Ba2 Bi1 Tl1 [No. 38] / r2SCAN / volume 41.7 Å³ per atom
LiRhH [P4/mmm] / r2SCAN / volume 9.2 Å³ per atom
LaThP2 [R-3m] / r2SCAN / volume 26.5 Å³ per atom
CuBe2Ta3N3 [P3m1] / r2SCAN / volume 10.4 Å³ per atom
Cl2 In1 K1 [No. 225] / r2SCAN+rVV10 / volume 26.7 Å³ per atom
Be1 Li1 N1 [No. 14] / r2SCAN / volume 7.9 Å³ per atom; vs experiment: volume 8.58 Å³/atom (diffraction)
Li6 Ni1 Si3 Zn2 [No. 44] / PBEsol / volume 12.5 Å³ per atom
F1 O1 Ti1 [No. 14], no spin / r2SCAN+rVV10 / volume 11.1 Å³ per atom
B2 O4 Zn1 [No. 72] / r2SCAN+rVV10 / volume 10.1 Å³ per atom
Cu1 In3 Pb2 Se7 [No. 8] / r2SCAN / volume 25.6 Å³ per atom
LuAuSn [F-43m] / r2SCAN / volume 24.0 Å³ per atom; vs experiment: volume 23.58 Å³/atom (diffraction)
RaPd2Bi2 [P4/nmm] / r2SCAN / volume 27.4 Å³ per atom